Formula; Space group; Case; experimental value; Theory; Calculated band gap [eV]
NbSiC2; -; (11-20)-cut slab, about 8 Å thick, with tungsten in place of the outermost niobium; -; PBEsol; 0.00
BiSbSe2Te; R3m, #160; freestanding sheet, 1-layer slab; bulk BiSbSe2Te (alloy, R-3m): band gap = 0.16 eV (300 K, onset of infrared transmittance); HSE06@PBE; 1.38
BP (boron phosphide); R-3m, #166; (11-20)-oriented surface, 8.1 Å thick film; bulk BP (F-43m): band gap = 2.0 eV (298 K); HSE06; 1.08
InGa2Al3As3P3; P1, #1; -; -; HSEsol; 1.88
antifluorite magnesium germanide; -; -; band gap = 0.55 eV (polycrystal, thermal gap, extrapolated to 0 K); HSE06@PBE; 0.57
NiCu; -; (101)-cut slab, slab thickness ca. 8 Å, Miller indices {111} in the underlying cubic lattice, Ag substitution at the outermost Cu positions; -; LDA; 0.00
WSSe; R3m, #160; freestanding sheet, 1-layer slab; WSSe (R3m): optical gap = 1.84 eV (film, 1 layer, photoluminescence band centre); HSE06@PBE; 2.36
fluorite-type PtGa2; Fm-3m, #225; (110)-oriented surface, 4.2 Å thick film; bulk PtGa2 (CaF2 type, Fm-3m): band gap = 0 eV (a metal, no gap); PBE; 0.00